According to r²SCAN+SOC, Ta2NbCN2 (No. 6) has a V/N of 11.7 Å^3/atom.

According to GFN1-xTB (tight binding), NbWSSe3 (No. 156) ((0001) biaxial strain, ε = +1.6%) (remark: doubtful: it relaxed to a cell whose proportions differ from the given one's by over 8%) has a V/N of 18.3 Å^3/atom.

According to LDA, YNi2Si2 (No. 139) ((110) biaxial strain, ε = -1%) has a V/N of 13.9 Å^3/atom. Experiment gives unstrained YNi2Si2 (I4/mmm) a volume of 14.97 Å³/atom (diffraction).

At the HSE06+D3(BJ) level, GeSnS3Te (No. 156) shows a V/N of 21.7 Å^3/atom.

At the rMS-RPBEl level, TaPt (No. 123) shows a V/N of 15.9 Å^3/atom.

At the r2SCAN level, Cu3Ge (Pm-3m) shows a V/N of 12.4 Å^3/atom.

At the rVV10 level, Al2S2IBr (Cm) shows a V/N of 28.4 Å^3/atom.

According to PET-OMAD-S (machine-learned potential), Sc5Al2N7 (No. 166) ((0001) biaxial strain, ε = +0.5%) has a V/N of 10.4 Å^3/atom.

At the r2SCAN level, Pt2PdGa (No. 69) shows a V/N of 14.9 Å^3/atom.

According to r2SCAN, TaPt2Ni (No. 119) has a V/N of 14.5 Å^3/atom.

According to MS-PBEl, Nb2RuAg (No. 123) has a V/N of 16.2 Å^3/atom.

According to optPBE-vdW, CrTaAs2 (No. 164) has a V/N of 17.6 Å^3/atom.

According to PBEsol, V2Co (No. 140) has a V/N of 12.2 Å^3/atom.

At the r2SCAN level, CdIn4Bi4S (No. 160) shows a V/N of 36.0 Å^3/atom.

At the PBEsol level, MgZn2Hg3Se4Te2 (No. 8) shows a V/N of 27.9 Å^3/atom.

According to r2SCAN, Pb5S3Se2 (No. 166) has a V/N of 27.7 Å^3/atom.